Simulation summary

r2SCAN gives the (111) surface of Nb5Mo5Si6 (Cm) an E_surf of 2.53 J m-2. r2SCAN gives the (10-3) surface of Ti3VMo (P21/m) a work function Φ of 4.32 eV. r2SCAN gives the (01-18) surface of Fe4CoAl2 (R-3m) an E_surf of 2.25 J m-2. r2SCAN gives rhombohedral Mn-Pd-Sn compound Mn₃Pd₅Sn₂ (R3̄m, #166) a magnetic moment per atom of 0.00 Bohr magnetons per atom. r2SCAN gives a neutral missing tellurium atom (VTe) in rhombohedral Ge₅Te₆ (R3̄m, #166) a change in total cell magnetization due to one vacancy of 0.00 μ_B. r2SCAN gives rhombohedral Ca₄FeO₆ (calcium iron oxide) (R3̄c, #167) a V/N of 12.3 Å3/atom. HSE06 predicts that triclinic Ca₃SnV₁₂O₃₂ (calcium tin vanadium oxide) (P1, #1) (remark: the magnetic order is undecided) has a magnetic moment per atom of 0.08 Bohr magnetons per atom. r2SCAN predicts that orthorhombic V₂Cr₂C₃ (vanadium chromium carbide) (Cmcm, #63) (spin polarization neglected) has a heat of formation of -0.24 eV per atom. HSE06 gives hexagonal Sc₂O₂S (P6₃/mmc, #194) a V/N of 13.4 Å3/atom. Experimentally, it has a volume of 13.43 Å³/atom (diffraction). r2SCAN predicts that a (001) slab of tetragonal BiSc₂O₂ (bismuth scandium oxide) (I4/mmm, #139) has a work function Φ of 5.30 eV. r²SCAN+rVV10 predicts that rhombohedral Sr₃Sc₂O₆ (strontium scandium oxide) (R3̄c, #167) has a theoretical density of 4.81 g/cm^3, a decomposition energy (negative if stable) of 26 meV per atom and an energy of cohesion of 6.29 eV per atom. r2SCAN gives a body-centered cubic V(110) slab a work function Φ of 4.87 eV. Experimentally, V (Im-3m) has a work function of 4.44 eV (contact potential). r2SCAN gives Sc3Zr2In3 (Immm) (remark: the magnetic order is undecided) a magnetic moment per atom of 0.00 Bohr magnetons per atom. r²SCAN+rVV10 predicts that orthorhombic Y₂Cu₂Ge₃ (yttrium copper germanide) (Cmcm, #63) has a theoretical density of 6.90 g/cm^3, a decomposition energy (negative if stable) of 10 meV per atom, an energy of cohesion of 4.86 eV per atom and a density of states at the Fermi energy of 0.22 per eV per atom. r²SCAN+rVV10, against HSE06's band edges predicts that Hg on Si's site in Ge4SiSe6 (Cc) has an acceptor ionisation energy (EA − EV) of 0.51 eV, a distance of the deepest charge transition level from the closer band edge of 0.51 eV, a defect emission peak energy of 0.40 eV and a classical barrier for nonradiative carrier capture of 0.08 eV. PBEsol predicts that hexagonal Hf₅Ge₃ (hafnium germanide) (P6₃/mcm, #193) has a shear modulus G of 81 GPa and a Young's modulus E of 204 GPa.